DFT results

GGA-PBEsol predicts that GaAl₂P₃ in Imm2, No. 44 has a hole effective mass (harmonic mean over directions) of 0.299 mₑ.
HSE06@PBE gives AlAsO₄ in I4̄, No. 82 (-3% uniaxial strain parallel to [001]) a calculated bandgap of 6.40 eV.
PET-OMAD-S (machine-learned potential) gives As2GaAl2N5 in R3m a lowest Γ-point phonon frequency excluding acoustic modes (imaginary reported as negative) of -53.35 cm-1.
PBEsol+SOC predicts that ordered Sn₀.₁₂₅Ge₀.₂₅Si₀.₆₂₅ in P3m1, No. 156 (-0.8% equibiaxial strain in (0001)) has a near-Fermi-level density of states (DOS, window half-width ≈ 0.2 eV) of 0.124 states/eV per atom.
DFT-LDA gives SnGe in P63mc (-0.8% uniaxial strain along [11-20]) a calculated bandgap of 0.00 eV.
GW (G0W0 from PBE) gives wurtzite GaP a calculated minimum direct band gap of 2.136 eV. Measurements on GaP (P63mc) find a band gap of 2.19 eV (nanostructure, film, 10 K, photoluminescence excitation).
GGA-PBEsol gives Y₃Sc₂BN₆ in Cm, No. 8 (remark: doubtful) a CBM effective mass of 0.49 mₑ.
PBE+D3(BJ)-ATM gives rock-salt TiN in Fm-3m (+2% uniaxial strain along [001]) a lowest Γ-point phonon frequency excluding acoustic modes (imaginary reported as negative) of 471.6 cm-1.
HSE06@PBE gives ordered W₀.₅Mo₀.₅Te₂ in P6̄m2, No. 187 (under an applied pressure of 4.5 GPa) a calculated bandgap of 0.84 eV.
GGA-PBEsol predicts that MgCdZn8O10 in P3m1 has an elastic tensor component C33 of 209.7 GPa, an elastic tensor component C44 of 31.23 GPa, a Poisson's ratio (Hill) of 0.376, a longitudinal wave speed cL in a polycrystal of 5.801 km/s, a polycrystalline shear wave velocity of 2.584 km/s and a Debye characteristic temperature from elastic data of 376.5 K.
PET-OMat-S (machine-learned potential) gives InGaSb2 in P3m1 a lowest Γ-point phonon frequency excluding acoustic modes (imaginary reported as negative) of 31.93 cm-1.
PET-OMAD-S (machine-learned potential) gives RbSb₂ in Fd3̄m, No. 227 a longitudinal wave speed cL in a polycrystal of 3.193 km/s, a polycrystalline shear wave velocity of 1.742 km/s and a Debye characteristic temperature from elastic data of 182.8 K.
HSE06@PBE predicts that TaNbO₅ in Pm, No. 6 (+1% equibiaxial strain in (010)) has a calculated bandgap of 3.79 eV.
GLLB-SC gives TiO₂-II in Pbcn, No. 60 (+2% uniaxial strain parallel to [010]) a calculated bandgap of 4.72 eV. Experiment gives TiO2 (Pbcn) a band gap of 3.18 eV (powder, nanostructure, valence-loss EELS and UV-VIS diffuse reflectance).
AM05 gives In₂GaBAs₄ in I4̄, No. 82 ((100)-plane biaxial strain: +2%, cell clamped out of plane) (remark: doubtful: the gap is so narrow that the bands may be inverted) a hole effective mass (harmonic mean over directions) of 0.054 mₑ.
GFN1-xTB (tight binding) gives ordered Hf₀.₁₂₅Ti₀.₈₇₅N in P2/m, No. 10 a VRH shear modulus G of 107.9 GPa and a Young's modulus (Voigt–Reuss–Hill average) of 279.3 GPa.
DFT-LDA gives ordered Hf₀.₂₅Ti₀.₇₅O₂ in Cmmm, No. 65 (-0.5% equibiaxial strain in (001)) a strain-induced change in total energy of 0.675 meV atom⁻¹ and an average of the two in-plane principal stresses (tension taken as positive) of -2.066 GPa.
GGA-PBEsol gives hexagonal LiO ((0001)-plane biaxial strain: +1.5%, cell clamped out of plane) (remark: doubtful) a hole effective mass (harmonic mean over directions) of 2.658 mₑ.
r²SCAN predicts that Cu₆AlGe in Pmm2, No. 25 (-2% equibiaxial strain in (100)) has a near-Fermi-level density of states (DOS, window half-width ≈ 0.2 eV) of 0.263 states/eV per atom, a strain-induced change in total energy of 9.054 meV atom⁻¹ and an average of the two in-plane principal stresses (tension taken as positive) of -6.304 GPa.
GGA-PBEsol predicts that HfN in P6₃/mmc, No. 194 (+1% equibiaxial strain in (0001)) has a strain perpendicular to the (0001) plane of -0.440 %.
GGA-PBEsol gives In₄N₃Cl₃ in Cm, No. 8 a unit-cell parameter a of 14.39 angstrom, a unit-cell parameter b of 3.782 angstrom, a c of 7.814 angstrom, a mass per unit volume of 4.900 g/cm³, a ⟨dNN⟩ of 2.214 angstrom and a lattice angle β of the conventional cell of 104.5 deg.
SevenNet-0 (machine-learned potential) predicts that Mg₆Se₅Te in P3m1, No. 156 has a bulk modulus B of 43 GPa.
GGA-PBE predicts that CrTlIn₂ in P4₂/mnm, No. 136 has a formation energy per atom of 0.21 eV per atom.
GGA-PBEsol gives ZnGaAl in P4mm, No. 99 (remark: doubtful: the cell is unstable against strain in DFT) an elastic tensor component C11 of 107.1 GPa, an elastic tensor component C12 of 49.58 GPa, an elastic tensor component C13 of 53.49 GPa, an elastic tensor component C33 of 102.4 GPa and an elastic tensor component C44 of -61.76 GPa.
SevenNet-0 (machine-learned potential) predicts that Ru2CoCuAl2 in P4/mmm has a lowest Γ-point phonon frequency excluding acoustic modes (imaginary reported as negative) of 104.8 cm-1.
HSEsol gives Mg₃S₂Se in I4̄m2, No. 119 a calculated minimum direct band gap of 3.909 eV.
r²SCAN gives Zn₄ZrSb₂As₂ in P4/mmm, No. 123 a near-Fermi-level density of states (DOS, window half-width ≈ 0.2 eV) of 0.279 states/eV per atom.
GGA-PBE predicts that La₂O₃ in Pbcn, No. 60 has a formation energy per atom of -3.36 eV per atom. In the lab, La2O3 (P-3m1) shows a formation enthalpy of -428.5 kcal/mol (298 K).
GGA-PBEsol predicts that B2 TiRu in Pm-3m has a formation energy per atom of -0.74 eV per atom. As measured, it has a formation enthalpy of -154 kJ/mol, or -0.7981 eV/atom (calorimetry).
rigid-ion Morse (force field) gives ordered Ba₀.₅Ca₀.₅TiO₃ in P4/mmm, No. 123 (+1.2% equibiaxial strain in (110)) a strain-induced change in total energy of 3.702 meV atom⁻¹ and an average of the two in-plane principal stresses (tension taken as positive) of 4.020 GPa.
GGA-PBE predicts that Rb₂AgCrF₆ in Fm3̄m, No. 225 has a bulk modulus B of 46 GPa.
DFT-LDA predicts that Al in Im-3m has a near-Fermi-level density of states (DOS, window half-width ≈ 0.2 eV) of 0.411 states/eV per atom and an average Fermi velocity of 16.43 10⁵ m/s.